DFT results

| Crystal | Space group | Case | experiment | Functional | Atomic volume [Å^3/atom] |
|---|---|---|---|---|---|
| Au1 Cu2 Pd6 Sn3 | Pmmm, No. 47 | -0.75% biaxial strain in the (010) plane | - | DFT-PBEsol | 15.5 |
| Ag1 Al1 Ca2 Te4 | I-42m, No. 121 | - | - | DFT-r2SCAN | 37.3 |
| Heusler VRu2Ga | - | - | - | DFT-r2SCAN | 13.4 |
| Ba2IrNiZn6 | R-3m | +2% uniaxial strain along [1-100] | - | PET-OMat-S (machine-learned potential) | 22.4 |
| Co5 Fe1 Ga2 | I4/mmm, No. 139 | -1% uniaxial strain along [100] | - | DFT-PBEsol | 11.3 |
| TiVN2 | C2/m | - | - | DFT-PBEsol | 8.9 |
| Cu1 Ni3 Pt4 | P4/mmm, No. 123 | +1% uniaxial strain along [001] | - | DFT-PBEsol | 13.0 |
| L12 TiPd3 | Pm-3m | -1.2% biaxial strain in the (111) plane | unstrained TiPd3 (Pm-3m): volume = 13.94 Å³/atom (diffraction) | DFT-r2SCAN | 14.5 |
| Al1 Cu3 Y2 | R-3m, No. 166 | - | - | DFT-r2SCAN | 17.6 |
| Hf1 O5 Se1 Zr1 | Pm, No. 6 | -1% uniaxial strain along [010] | - | HSE06+D3 | 13.4 |
| O3 Pb1 Ru1 | P21/m, No. 11 | - | - | SCAN+rVV10 | 13.0 |
| Co5 Mo1 Pt6 | Immm, No. 71 | at 2 GPa | - | SevenNet-l3i5 (machine-learned potential) | 13.7 |